DFT results

With DFT-HSE06, we obtain for a neutral V$_{\mathrm{O}}$ center (next to 4 Sc) in CaMgSc$_4$O$_8$ (R3m, No. 160) (28-atom cell) a calculated largest energy gap near the Fermi level of 3.232 eV and a calculated HOMO-LUMO energy gap ΔE$_{HL}$ of 2.338 eV.
With RS-DDH, we obtain for KTaO$_3$ (Pm-3m, No. 221) a calculated largest energy gap near the Fermi level of 3.704 eV and a calculated HOMO-LUMO energy gap ΔE$_{HL}$ of 3.704 eV. When it is measured, the band gap is 3.6 eV (perovskite).
With PBEsol+D3, we obtain for InAl$_2$BN$_4$ (P-42m, No. 111) a calculated largest energy gap near the Fermi level of 2.209 eV and a calculated HOMO-LUMO energy gap ΔE$_{HL}$ of 2.209 eV.
Calculations on a neutral V$_{\mathrm{Al}}$ center (site 1 of 5) in InAl$_5$Sb$_6$ (P3m1, No. 156) (48-atom cell) with PBE0 (remark: doubtful: the moment doesn't fit the electron count, so bands are partly filled on this k-mesh) yield a calculated largest energy gap near the Fermi level of 0.755 eV, a calculated HOMO-LUMO energy gap ΔE$_{HL}$ of 0.000 eV, a M$_{tot}$ per cell of 1.5 Bohr magnetons and a largest atomic spin magnetic moment of 0.266 Bohr magnetons.
Calculations on a neutral V$_{\mathrm{Ta}}$ center (8-fold site) in MgTiTa$_2$O$_8$ (C2, No. 5) (48-atom cell) with DFT-HSE06 yield a calculated largest energy gap near the Fermi level of 2.272 eV, a calculated HOMO-LUMO energy gap ΔE$_{HL}$ of 1.535 eV, a M$_{tot}$ per cell of 1 Bohr magnetons and a largest atomic spin magnetic moment of 0.784 Bohr magnetons.
Calculations on GaAl$_5$N$_3$P$_3$ (P3m1, No. 156) with DFT-HSE06 yield a calculated largest energy gap near the Fermi level of 0.249 eV and a calculated HOMO-LUMO energy gap ΔE$_{HL}$ of 0.249 eV.
Calculations on a neutral Li vacancy (site 2 of 2) in Li2TlAlSe4 (I-4) (32-atom cell) with DFT-r2SCAN yield a calculated largest energy gap near the Fermi level of 1.564 eV and a calculated HOMO-LUMO energy gap ΔE$_{HL}$ of 0.000 eV.
Calculations on stannite copper zinc germanium sulfide (I-42m) with DFT-HSE06 yield a calculated largest energy gap near the Fermi level of 1.702 eV and a calculated HOMO-LUMO energy gap ΔE$_{HL}$ of 1.702 eV. When Cu2ZnGeS4 (I-42m) is measured, the band gap is 2.25 eV (stannite, 300 K, direct).
Calculations on a Mg$_{\mathrm{Nb}}$ center in monoclinic GdNbO$_4$ (1 in 4) with r²SCANh (remark: doubtful: the cell isn't fully relaxed) yield a calculated largest energy gap near the Fermi level of 2.704 eV, a M$_{tot}$ per cell of 25 Bohr magnetons and a largest atomic spin magnetic moment of 6.952 Bohr magnetons. When GdNbO4 (C2/c) is measured, the optical gap is 4.93 eV (from a fit that allows for excitons, at an unstated temperature, by diffuse reflectance, on a powder).
Calculations on a neutral V$_{\mathrm{Se}}$ center in NaZnSeH (R-3m, No. 166) (32-atom cell) with DFT-r2SCAN yield a calculated largest energy gap near the Fermi level of 1.141 eV and a calculated HOMO-LUMO energy gap ΔE$_{HL}$ of 1.141 eV.
With r²SCAN0, we obtain for a S$_{\mathrm{Br}}$ center in PtBr$_2$I$_2$ (C2/m, No. 12) (1 in 10) (remark: doubtful) a calculated largest energy gap near the Fermi level of 1.462 eV and a calculated HOMO-LUMO energy gap ΔE$_{HL}$ of 1.462 eV.
With HSE12, we obtain for a Ge$_{\mathrm{O}}$ center in wurtzite BeO (P6$_3$mc, No. 186) (1 in 24) a calculated largest energy gap near the Fermi level of 3.883 eV, a calculated HOMO-LUMO energy gap ΔE$_{HL}$ of 2.257 eV, a M$_{tot}$ per cell of 2 Bohr magnetons and a largest atomic spin magnetic moment of 0.783 Bohr magnetons. As measured, undoped BeO (wurtzite, P63mc) has a band gap of 10.6 eV.
With HSEsol, we obtain for a Se$_{\mathrm{Te}}$ center in Ga$_4$SnSb$_2$Te (I-42m, No. 121) (1 in 4) a calculated largest energy gap near the Fermi level of 0.723 eV and a calculated HOMO-LUMO energy gap ΔE$_{HL}$ of 0.723 eV.
With DFT-HSE06, we obtain for a Ge$_{\mathrm{Bi}}$ center in Cs$_2$Sr$_2$AsBi (P4mm, No. 99) (1 in 4) (remark: doubtful) a calculated largest energy gap near the Fermi level of 0.634 eV and a calculated HOMO-LUMO energy gap ΔE$_{HL}$ of 0.634 eV.
With DFT-HSE06, we obtain for a Ga$_{\mathrm{Ge}}$ center (site 6 of 6) in Ge$_{11}$C (C2, No. 5) (1 in 22) a calculated largest energy gap near the Fermi level of 0.342 eV and a calculated HOMO-LUMO energy gap ΔE$_{HL}$ of 0.000 eV.
Calculations on an Au$_{\mathrm{Mg}}$ center in Mg$_2$Cd$_3$STe$_4$ (Cm, No. 8) (1 in 6) with DFT-HSE06 yield a calculated largest energy gap near the Fermi level of 1.460 eV and a calculated HOMO-LUMO energy gap ΔE$_{HL}$ of 0.000 eV.
Calculations on a W$_{\mathrm{Mo}}$ center (site 1 of 2) in LiAlMo$_2$O$_8$ (P-1, No. 2) (1 in 8) with DFT-r2SCAN (remark: doubtful: the cell isn't fully relaxed) yield a calculated largest energy gap near the Fermi level of 4.078 eV and a calculated HOMO-LUMO energy gap ΔE$_{HL}$ of 4.078 eV.
Calculations on a Te$_{\mathrm{Cl}}$ center (site 1 of 4) in CuAlCl$_4$ (Pna2$_1$, No. 33) (1 in 16) with TM yield a calculated largest energy gap near the Fermi level of 2.350 eV and a calculated HOMO-LUMO energy gap ΔE$_{HL}$ of 0.275 eV. In experiments on undoped CuAlCl4 (P-42c), the optical gap is 4.3 eV (powder, diffuse reflectance edge).
Calculations on tetragonal PtS with DFT-r2SCAN yield a calculated largest energy gap near the Fermi level of 0.694 eV and a calculated HOMO-LUMO energy gap ΔE$_{HL}$ of 0.694 eV. Experimentally, PtS (P42/mmc) has an optical gap of 0.8 eV (tetragonal, B17, polycrystal).
Calculations on a neutral V$_{\mathrm{Pb}}$ center (next to 3 S and 3 Se) in Pb$_3$SSe$_2$ (P2$_1$/m, No. 11) (24-atom cell) with DFT-r2SCAN yield a calculated largest energy gap near the Fermi level of 0.884 eV and a calculated HOMO-LUMO energy gap ΔE$_{HL}$ of 0.000 eV.
With DFT-HSE06, we obtain for P substituting for S (site 6 of 6) in MgPb3Sn2S6 (P3m1) (1 in 18) (remark: doubtful: the cells may differ in a second way, such as a distortion that only some of them made, so their differences needn't come from the stated change) a calculated largest energy gap near the Fermi level of 0.343 eV and a calculated HOMO-LUMO energy gap ΔE$_{HL}$ of 0.000 eV.
Calculations on a Te$_{\mathrm{P}}$ center in Al$_2$PBi (I-42d, No. 122) (1 in 8) with MS0 yield a calculated largest energy gap near the Fermi level of 1.155 eV and a calculated HOMO-LUMO energy gap ΔE$_{HL}$ of 0.000 eV.
With PBE0, we obtain for a neutral V$_{\mathrm{O}}$ center (site 3 of 3) in LaTeO$_4$F (C2/m, No. 12) (28-atom cell) a calculated largest energy gap near the Fermi level of 4.889 eV and a calculated HOMO-LUMO energy gap ΔE$_{HL}$ of 4.889 eV.
With RS-DDH, we obtain for a neutral Ti$_{\mathrm{Th}}$ center in ThZrTiO$_6$ (Cm, No. 8) (36-atom cell) a calculated largest energy gap near the Fermi level of 5.420 eV and a calculated HOMO-LUMO energy gap ΔE$_{HL}$ of 5.420 eV.
With DFT-HSE06, we obtain for a Ga$_{\mathrm{Si}}$ center in CdSiP$_2$ (I-42d, No. 122) (1 in 8) a calculated largest energy gap near the Fermi level of 1.957 eV and a calculated HOMO-LUMO energy gap ΔE$_{HL}$ of 0.000 eV. Experiment gives undoped CdSiP2 (I-42d) a band gap of 2.1 eV (single crystal).
With DFT-r2SCAN, we obtain for Li$_2$MgGeS$_4$ (I-4, No. 82) a calculated largest energy gap near the Fermi level of 3.371 eV and a calculated HOMO-LUMO energy gap ΔE$_{HL}$ of 3.371 eV.
With GW (G0W0 from PBEsol), we obtain for a neutral As$_{\mathrm{Ga}}$ center (site 3 of 3) in Ga$_5$Al$_2$As$_7$ (Imm2, No. 44) (28-atom cell) a calculated largest energy gap near the Fermi level of 0.607 eV and a calculated HOMO-LUMO energy gap ΔE$_{HL}$ of 0.607 eV.
With DFT-HSE06, we obtain for a neutral V$_{\mathrm{Ge}}$ center in Sr$_3$GeSe$_4$ (Pmn2$_1$, No. 31) (32-atom cell) (remark: doubtful: the cell, or its vacuum, may be too small for this result) a calculated largest energy gap near the Fermi level of 1.072 eV and a calculated HOMO-LUMO energy gap ΔE$_{HL}$ of 1.072 eV.
Calculations on S substituting for F (site 1 of 3) in NiBiF5 (C2/c) (1 in 20) with DD-r²SCANH (remark: not the ground state; doubtful) yield a calculated largest energy gap near the Fermi level of 3.697 eV.
With M08-SO, we obtain for modified spinel Mg$_2$SiO$_4$ a calculated largest energy gap near the Fermi level of 9.444 eV and a calculated HOMO-LUMO energy gap ΔE$_{HL}$ of 9.444 eV. As measured, Mg2SiO4 (forsterite, Pnma) has an optical gap of 7.5 eV (single crystal, onset of absorption, possibly excitonic, band gap may be higher, optical transmission).
Calculations on Cd$_3$Zn$_3$S$_4$Se$_2$ (P-4m2, No. 115) with DD-r²SCANH yield a calculated largest energy gap near the Fermi level of 2.638 eV and a calculated HOMO-LUMO energy gap ΔE$_{HL}$ of 2.638 eV.
Calculations on a Sb$_{\mathrm{Ge}}$ center (site 4 of 6) in SnGe$_{11}$ (C2, No. 5) (1 in 22) with DFT-HSE06 yield a calculated largest energy gap near the Fermi level of 0.491 eV and a calculated HOMO-LUMO energy gap ΔE$_{HL}$ of 0.000 eV.